{"formula": "α-germanium", "xc": "DFT (PBE)", "cell volume per atom [Å^3/atom]": 24, "lab value": "volume 22.64 Å³/atom (298 K, diffraction)"}